Ca2CoTeO6 [P2_1/c, monoclinic], spins ferromagnetic by HSE06 hybrid DFT -> largest local magnetic moment (spin contribution) 2.725 Bohr magnetons; vs experiment: Ca2CoTeO6 (P21/c): ordered moment 2.37 μB (for Co, at 2.2 K, by neutron diffraction, on a powder)
Ag2CaBr4 [C2/m, monoclinic] by r2SCAN meta-GGA -> a-axis length 12.86 angstrom, b lattice parameter 4.391 angstrom, unit-cell edge length c 7.640 angstrom, density ρ 4.533 g/cm³, mean nearest-neighbour distance 2.675 angstrom, β angle of the conventional unit cell 102.3 deg
Cu4Zn2SiGeS4Te4 [Amm2] by r2SCAN meta-GGA -> E_form -0.36 eV per atom
Sn4Te3Se [Pm-3m, cubic] by r²SCAN+SOC -> cell volume per atom 31.0 Å³ per atom
Ag2PtI3Br [Amm2, orthorhombic] by SCAN -> electron effective mass m* 0.36 m_e
beta-HgS [F-43m], -1.2% uniaxial strain along [111] by r²SCAN-L -> cell volume per atom 26.6 Å³ per atom; vs experiment: unstrained HgS (F-43m): volume 25.05 Å³/atom (diffraction)
Sn2Zn5S7 [R3m] by HSE06 hybrid DFT -> E_form -0.72 eV per atom
HfTiTe4 [P2/c, monoclinic] by PET-OMat-S (machine-learned potential) (remark: doubtful: it includes the strain energy of another functional's geometry) -> E_form -0.75 eV per atom
Cd2Hg2Se3Te [R3m, rhombohedral] by DFT (PBEsol) -> a-axis length 4.396 angstrom, unit-cell edge length c 42.98 angstrom, density ρ 6.859 g/cm³, mean nearest-neighbour distance 2.665 angstrom
TaCr2 [Fd-3m] by DFT (PBEsol) -> D(E) averaged from about 0.2 eV below to about 0.2 eV above EF 1.010 states/eV per atom, polycrystalline shear modulus in the Voigt-Reuss-Hill approximation 85.77 GPa, Hill Young's modulus EH 232.0 GPa, elastic stiffness c11 361.7 GPa, elastic stiffness c12 211.7 GPa, elastic stiffness c44 93.81 GPa
Ti2PtAl3 [P6_3/mmc, hexagonal], +3% biaxial strain in the (0001) plane by PBEsol+SOC (remark: doubtful) -> net magnetization 0.20 μB/atom
In2MoWN6 [R3, rhombohedral] by HSE06 hybrid DFT -> absorption edge at α = 10 μm⁻¹ 2.826 eV, power reflection coefficient at 589 nm 30.76 %, 589 nm refractive index 3.490, imaginary part of the refractive index at 589 nm 0.000, 193 nm refractive index 1.948, imaginary part of the refractive index at 193 nm 1.474